{"formula": "CaZnPH", "sg": "R-3m", "xc": "SevenNet-l3i5 (machine-learned potential)", "VRH shear modulus G [GPa]": 36.79, "Young's modulus (Voigt–Reuss–Hill average) [GPa]": 91.67, "c11 [GPa]": 122.9, "c12 [GPa]": 40.52, "c13 [GPa]": 32.07, "c33 [GPa]": 92.84}
{"formula": "ordered Ga2Si0.5Ge0.5Te", "sg": "I-4, tetragonal", "xc": "DFT (PBEsol)", "V/N [Å^3/atom]": 25.9}
{"formula": "orthorhombic NiGe", "sg": "Pnma", "case": "+2% uniaxial strain along [001]", "experiment": "unstrained NiGe (Pnma): volume = 13.40 Å³/atom (diffraction)", "xc": "OFR2", "V/N [Å^3/atom]": 13.3}
{"formula": "AgCuAl2S4", "sg": "I-42m, tetragonal", "xc": "M11-L", "calculated direct gap Eg,dir [eV]": 1.447}
{"formula": "ordered Hg0.5Zn0.5SnS2", "sg": "C2/m, monoclinic", "xc": "SOGGA", "V/N [Å^3/atom]": 20.9}
{"formula": "Al2B3N5", "sg": "Imm2", "case": "+2% biaxial strain in the (001) plane", "xc": "B1WC", "calculated direct gap Eg,dir [eV]": 4.390}
{"formula": "WTa2VC3", "sg": "R3m, rhombohedral", "xc": "r2SCAN+D3(BJ)", "V/N [Å^3/atom]": 11.3}
{"formula": "MgZn2In2O6", "sg": "R3m", "case": "-1% biaxial strain in the (11-20) plane", "xc": "r2SCAN meta-GGA", "strain-induced change in total energy [meV/atom]": 1.430, "mean biaxial stress (tension positive) [GPa]": -1.788}
{"formula": "Ga2AlN2P", "sg": "Imm2", "xc": "DFT (PBEsol)", "remark": "without LO-TO splitting", "highest-frequency Γ mode without LO–TO splitting [cm-1]": 652}
{"formula": "HgMgS2", "sg": "P3m1", "xc": "DFT-LDA", "compression modulus [GPa]": 63}
{"formula": "Sn3NO4F3", "sg": "R3, rhombohedral", "xc": "SevenNet-0 (machine-learned potential)", "wavenumber of the lowest-lying optical phonon at the Brillouin zone centre (negative if imaginary) [cm-1]": 57.41}
{"formula": "FrRbAg2Te2", "sg": "P-3m1", "case": "at 3 GPa", "xc": "HISS", "wavenumber of the lowest-lying optical phonon at the Brillouin zone centre (negative if imaginary) [cm-1]": 44.97}